Ba5Er2Al2ZrO13 (P63/mmc): calculated and measured properties

Volume
- experiment: 16.42 Å³/atom (diffraction)
- calculated, DFT (r2SCAN): 16.61 Å³/atom